CoZn4 (P213) by r2SCAN meta-GGA => volume per atom 13.1 Å3/atom
monoclinic N2O4 (P21/c) by optB86b-vdW => volume per atom 13.1 Å3/atom; vs experimental value: volume = 13.54 Å³/atom (228 K, diffraction)
KSeO2F (P21/m) by r²SCAN+rVV10 => volume per atom 17.6 Å3/atom
ScHf3Zr2 (P6mm) by r2SCAN meta-GGA => volume per atom 22.4 Å3/atom
Tl2TiS4 (Pbca) by r2SCAN meta-GGA => volume per atom 24.8 Å3/atom
Zr5In3C (P63/mcm) by r2SCAN meta-GGA => volume per atom 20.5 Å3/atom
RuO2 (ruthenia) (P42/mnm) by vdW-DF-cx => volume per atom 10.4 Å3/atom; vs experimental value: volume = 10.45 Å³/atom (diffraction)
La5Si2Bi2 (Cmce) by r²SCAN+rVV10 => volume per atom 30.9 Å3/atom